vdW-DF-cx predicts that Ga2AlSbAs2 [Cm] has a cell volume per atom of 25.5 Å^3/atom.
rigid-ion Morse (force field) predicts that orthorhombic Ba2O6TiZr [Pmm2] (remark: doubtful) has a cell volume per atom of 13.9 Å^3/atom.
LDA gives monoclinic Ge3Se4Sn [Pm] (+0.75% uniaxial strain along [010]) a cell volume per atom of 22.4 Å^3/atom.
SevenNet-0 (machine-learned potential) predicts that monoclinic Ge2PdPt3Si2 [Pm] has a cell volume per atom of 16.1 Å^3/atom.
PBEsol predicts that rhombohedral HfO8Si3 [R3m] has a cell volume per atom of 20.1 Å^3/atom.
SevenNet-0 (machine-learned potential) gives tetragonal HfO6Pb2Sn [P4/m] (-2.25% biaxial strain in the (001) plane) a cell volume per atom of 13.7 Å^3/atom.
PBE gives marcasite-type ruthenium diphosphide [Pnnm] a cell volume per atom of 14.7 Å^3/atom. Experiment gives it a volume of 14.42 Å³/atom (diffraction).
PBE predicts that Pt2Ni2GeSi3 [Pm] (+2% uniaxial strain along [100]) has a cell volume per atom of 14.2 Å^3/atom.